First-principles data

In the lab, CaO (Fm-3m) shows a band gap of 7.0 eV. Calculations on B1 CaO (with r2SCAN cell and atomic positions) with HSE yield a theoretical E$_{gap}$ of 5.31 eV.
In the lab, Cs2ZnGe3S8 (phase not stated) shows a band gap of 3.32 eV. With HSE06+D3, we obtain for Cs$_2$ZnGe$_3$S$_8$ [P2$_1$/c, No. 14] (remark: it relaxed far from the starting structure) a theoretical E$_{gap}$ of 3.19 eV.
In the lab, CdSnAs2 (I-42d) shows a band gap of 0.26 eV (chalcopyrite, 0 K). With r2SCAN0, we obtain for chalcopyrite CdSnAs$_2$ a theoretical E$_{gap}$ of 1.09 eV.
In experiments on Bi7O5F11 (C2), the band gap is 4.05 eV (UV-vis diffuse reflectance). Calculations on Bi$_7$O$_5$F$_{11}$ [C2, No. 5] with r2SCAN0 (remark: it relaxed far from the starting structure) yield a theoretical E$_{gap}$ of 6.49 eV.
In experiments on CuAlTe2 (I-42d), the band gap is 2.06 eV. With r2SCAN+rVV10's gap plus its shift to 300 K, by r2SCAN's harmonic phonons, and in part a learned potential's expansion of a structure that it relaxed and DFT didn't, we obtain for CuAlTe2 [I-42d] (on the r2SCAN+rVV10 structure) a theoretical E$_{gap}$ of 1.53 eV.
With revTPSS, we obtain for cubic KNbO$_3$ a theoretical E$_{gap}$ of 1.59 eV.
With G0W0 from PBE, we obtain for Cs$_2$AgVS$_4$ [Fddd, No. 70] (based on the r²SCAN-rVV10 crystal structure) a theoretical E$_{gap}$ of 2.94 eV.
In experiments on KAg2PS4 (I-42m), the optical gap is 2.92 eV (at an unstated temperature, from a Tauc plot). Calculations on KAg2PS4 [I-42m] (on the r2SCAN structure) with B3LYP yield a theoretical E$_{gap}$ of 2.57 eV.
Experimentally, CaMoO4 (I41/a) has a band gap of 3.79 eV (tetragonal scheelite, powder, UV-vis diffuse reflectance). With CAM-B3LYP, we obtain for scheelite-type CaMoO4 [I41/a] (on the r2SCAN structure) a theoretical E$_{gap}$ of 8.09 eV.
Calculations on brucite (Mg(OH)$_2$) with LDA yield a theoretical E$_{gap}$ of 4.67 eV.
In the lab, CaZn2N2 (P-3m1) shows a band gap of 1.9 eV (crystalline CaZn2N2, powder, 300 K, optical absorption). Calculations on CaZn2N2 [P-3m1] with SCAN yield a theoretical E$_{gap}$ of 1.10 eV.
Calculations on layered LiCoO2 [R-3m, no. 166] with r²SCAN yield a theoretical E$_{gap}$ of 1.89 eV.
Calculations on BaAl$_4$Se$_7$ [Pc, No. 7] with HSE06+D3 yield a theoretical E$_{gap}$ of 3.32 eV.
In the lab, LaCuOTe (P4/nmm) shows a band gap of 2.31 eV (293 K, optical absorption edge). With optB86b-vdW, we obtain for LaCuOTe [P4/nmm, No. 129] a theoretical E$_{gap}$ of 1.19 eV.
Experiment gives RuS2 (Pa-3) a band gap of 1.3 eV. With r2SCAN0, we obtain for pyrite-type RuS2 [Pa-3] a theoretical E$_{gap}$ of 2.91 eV.
Measurements on Ga4SnSe7 (Pc) find a band gap of 2.55 eV (monoclinic, single crystal). Calculations on Ga$_4$SnSe$_7$ [Pc, No. 7] (based on the r²SCAN-rVV10 crystal structure) with an optimally tuned hybrid with spin-orbit coupling yield a theoretical E$_{gap}$ of 3.02 eV.